DFT results

Compound  Symmetry  System  Theory  Remark  Result  measured
KLiRhF$_6$ (11$\bar{2}$0) surface  P312  7.8 Å thin film  HSE06  -  theoretical VBM–CBM gap 0.82 eV  -
InGaSe3  P21/m  -  rVV10  -  unit-cell parameter a 6.959 angstrom; unit-cell parameter b 3.967 angstrom; lattice parameter c 10.65 angstrom  -
TaB  Fm$\bar{3}$m  -  HSE06  -  theoretical VBM–CBM gap 0.00 eV  TaB (Cmcm): band gap = 0 eV (a metal, no gap)
Pd$_4$Au$_2$Cu$_5$  C2/m  -  HSE03  -  theoretical VBM–CBM gap 0.00 eV  -
Ag$_3$ZnIn$_3$  P6$_3$/mmc  -  r2SCAN  -  unit-cell parameter a 8.686 angstrom; lattice parameter c 4.378 angstrom; D$_{calc}$ 8.515 g/cm^3; mean nearest-neighbor separation 2.774 angstrom; minimum distance between any two atoms 2.747 angstrom  -
In$_2$HfSe$_3$  P2$_1$/m  -  rVV10  -  modulus of rigidity (Hill average) 14.33 GPa; Hill Young's modulus E$_H$ 37.06 GPa; Hill-averaged Poisson ratio 0.293  -
Zr$_2$TiNb$_2$N$_5$ (110) surface  I4mm  4.4 Å thin film  r2SCAN  -  DOS within ~0.2 eV of E$_F$ 0.491 states/eV per atom  -
Cu$_4$I$_3$Cl  P$\bar{4}$3m  neutral missing I atom, supercell size: 32 atoms  GFN1-xTB (tight binding)  -  theoretical largest energy gap near the Fermi level 1.055 eV; theoretical gap between the highest occupied and lowest unoccupied levels 0.000 eV  -
Co$_6$Pd (11$\bar{2}$0) surface  R$\bar{3}$m  3.8 Å thin film  r2SCAN  -  WF 4.34 eV  -
V$_{15}$Co  Cmmm  neutral missing vanadium atom (site 3 of 7), supercell size: 32 atoms  r2SCAN  -  DOS within ~0.4 eV of E$_F$ 1.323 states/eV per atom  -
Ba2ZnO3  C2/c  Mn substituting for Zn, 1 in 4  WC  -  theoretical largest energy gap near the Fermi level 1.385 eV; theoretical gap between the highest occupied and lowest unoccupied levels 1.385 eV  -
Y$_3$IrRhPtZn$_3$  P3  neutral Rh interstitial, supercell size: 27 atoms, reference: pure elements  MS1  doubtful: it includes the strain energy of another functional's geometry  defect formation energy 1.52 eV  -
Pt2Ni2Cu5Al  C2  (100) surface, 8.4 Å film  r2SCAN  -  WF 4.97 eV  -
Li$_2$SiSe$_3$  Cmc2$_1$  -  PBEsol  -  ΔE$_f$ -0.85 eV atom⁻¹  -
Hf$_2$ZrIrAu$_2$Al$_3$  Amm2  Zr-site Ti, 1 out of 4  LDA  -  DOS within ~0.4 eV of E$_F$ 0.580 states/eV per atom  -
CuSn$_2$Sb$_3$  Cc  -  HSE06  -  DOS within ~0.4 eV of E$_F$ 0.053 states/eV per atom  -
rock-salt PbSe  -  Pb-site Li, 1 out of 16  HSE06  -  theoretical largest energy gap near the Fermi level 0.637 eV; theoretical gap between the highest occupied and lowest unoccupied levels 0.000 eV  undoped PbSe (NaCl type, Fm-3m): band gap = 0.26 eV (at L)
CaMoO4  P4/nbm  -  HSE06+BSE  -  binding energy of the lowest zero-momentum exciton 1.591 eV; E$_X$ (lowest bright state) 3.640 eV; index of refraction at 589 nm (excitons included) 2.072  CaMoO4 (powellite, I41/a): refractive index = 1.97 (at 589 nm, anisotropic crystal)
Nb$_3$Ag$_2$ (110) surface  I4/mmm  7.1 Å thin film  HSE06  doubtful: it includes the strain energy of another functional's geometry  γ$_{surf}$ 1.79 J/m2  -
Hg$_2$SSe (110) surface  I$\bar{4}$2d  10.6 Å thin film  r²SCAN+rVV10  -  conduction band minimum below the vacuum level 4.96 eV  -
Ga$_3$N$_2$P (10$\bar{1}$0) surface  P31m  15.3 Å thin film  r2SCAN  -  ionization potential 5.63 eV  -
Ga$_2$BAs$_2$Sb (100) surface  Imm2  9.7 Å thin film  HSEsol+SOC  -  ionization potential 5.43 eV  -
Pd$_2$AgTe$_4$  I4$_1$/amd  Te-site Cl, 1 out of 16  r2SCAN  -  DOS within ~0.4 eV of E$_F$ 0.528 states/eV per atom  -
NdSF  P4/nmm  -  r2SCAN  -  volume per atom 17.8 Å³/atom  volume = 17.88 Å³/atom (diffraction)